When MgO7Pb2Si2 in P-421m is calculated with PBEsol, the average volume per atom is 14.2 Å3/atom.
When Ag2TeCl6 in R-3 (R-3 order with 67% unlike pairs) is calculated with PET-OMAD-S+D3(BJ) (machine-learned potential), the average volume per atom is 23.3 Å3/atom.
We ran r2SCAN on Fe4Cd3Ge in P4/mmm (on the lattice of Fe4Al3Ge) (remark: doubtful: it relaxed to a cell whose proportions differ from the given one's by over 8%) and found that its magnetic moment is 1.01 μB/atom.
We ran HSEsol on Ag5VZn4 in P4/mmm and found that its calculated energy gap is 0.00 eV.
We ran TM on BaFeP2Pt in F222 and found that its electronic density of states near the Fermi level (within about 0.4 eV) is 0.629 states/eV per atom and its largest single-site spin moment (m_max) is 1.801 μB.
We ran PBEsol+DMFT on A15 Nb3Si (-1.2% biaxial strain in the (111) plane) and found that its largest lasting magnetic moment of any d shell in the paramagnetic regime is 0.134 μB, its instantaneous d-shell moment (maximum over sites) is 1.725 μB and its m*/m_band is 1.110.
When C2I4O2Pt2 in C2/c (+1.6% biaxial strain in the (010) plane) is calculated with r2SCAN+D3(BJ) (remark: doubtful), the average electron effective mass is 1.93 m_0.
When MoO8Ti2Zr in P422 (at 3 GPa) is calculated with PBEsol, the average volume per atom is 9.9 Å3/atom.
When A15 AlMo3 (-1% uniaxial strain along [111]) is calculated with SG4, the electronic density of states near the Fermi level (within about 0.2 eV) is 0.437 states/eV per atom, the strain energy is 1.460 meV/atom and the σ (uniaxial, tension positive) is -2.967 GPa.
When Ba2Fe2LiN3 in C2/c is calculated with r2SCAN, the magnetic moment is 0.00 μB/atom.
We ran rVV10 on C6Cl4F8N2O6 in P-1 and found that its B0 is 12 GPa.
When Cr5Ni in Cmmm is calculated with PET-OMat-S (machine-learned potential), the modulus of rigidity (Hill average) is 84.04 GPa, the isotropic Young's modulus in the Voigt–Reuss–Hill (VRH) scheme is 215.4 GPa, the Poisson's ratio (Hill) is 0.282, the polycrystalline longitudinal sound velocity is 5.998 km s⁻¹, the polycrystalline transverse sound velocity is 3.307 km s⁻¹ and the Debye temperature derived from elastic moduli is 486.4 K.
We ran HSE06 on K3NiO2 in P42/mnm (-1% biaxial strain in the (110) plane) and found that its magnetic moment is 0.17 μB/atom.
We ran MS1 on Co2Ge2Nb in P4/mbm and found that its calculated energy gap is 0.00 eV.
When CCl4 in I-42m is calculated with evGW@r2SCAN, the lowest photon energy hν with α ≥ 10 μm⁻¹ is 10.72 eV, the reflectance R at λ = 589 nm is 4.794 %, the n at 589 nm is 1.561, the absorption index k at 589 nm is 0.000, the n at 193 nm is 1.649 and the absorption index k at 193 nm is 0.000.
When FeNi2Al4 in I4/mmm is calculated with MACE-MPA-0 (machine-learned potential), the average volume per atom is 13.3 Å3/atom.
We ran SevenNet-l3i5 (machine-learned potential) on CoCu4Ta in F-43m and found that its modulus of rigidity (Hill average) is 47.26 GPa, its isotropic Young's modulus in the Voigt–Reuss–Hill (VRH) scheme is 133.1 GPa, its second-order elastic constant C11 is 320.9 GPa, its second-order elastic constant C12 is 201.2 GPa, its second-order elastic constant C44 is 40.32 GPa and its Poisson's ratio (Hill) is 0.408.
When Ti6CuRhPt4 in Pmmm is calculated with PET-OMAD-S (machine-learned potential), the average volume per atom is 14.7 Å3/atom.
In experiments on unstrained Co2Np (Fd-3m), the ordered moment is 0.5 μB (powder, for Np, 5 K, polarized neutron diffraction at 60 kOe). We ran MS-PBEl on Co2Np in Fd-3m (+2.25% biaxial strain in the (001) plane) and found that its electronic density of states near the Fermi level (within about 0.2 eV) is 1.789 states/eV per atom, its electron spin polarization in an energy window around EF is 60.84 % and its largest single-site spin moment (m_max) is 2.798 μB.
When Al3Nb2Pt in R-3m is calculated with MACE-MPA-0 (machine-learned potential), the E_f is -0.66 eV atom⁻¹.
When thoreaulite (O6SnTa2) (-4.5% biaxial strain in the (010) plane, other dimensions held) is calculated with GLLB-SC (remark: doubtful), the average electron effective mass is 1.98 m_0.
When AlAu2BaGa in Pmm2 is calculated with r2SCAN, the lattice parameter along the a axis is 4.632 Å, the b lattice parameter is 4.634 Å, the c-axis lattice parameter is 10.58 Å, the D_calc is 9.182 g/cm3, the nearest-neighbor distance averaged over all atoms is 2.818 Å and the minimum first-shell coordination distance d_min of Au is 2.624 Å.
We ran PBEsol+DMFT on C4Hf2SiTi in P3m1 (P3m1 order with 20% unlike pairs) and found that its largest lasting magnetic moment of any d shell in the paramagnetic regime is 0.000 μB and its instantaneous d-shell moment (maximum over sites) is 1.462 μB.
When Cu3Ti4W in P4/mmm (-3% biaxial strain in the (100) plane) is calculated with PBEsol, the electronic density of states near the Fermi level (within about 0.2 eV) is 1.136 states/eV per atom, the electron spin polarization in an energy window around EF is 1.39 %, the largest single-site spin moment (m_max) is 0.426 μB, the strain energy is 12.44 meV/atom and the average in-plane normal stress (+ tensile, − compressive) is -3.755 GPa.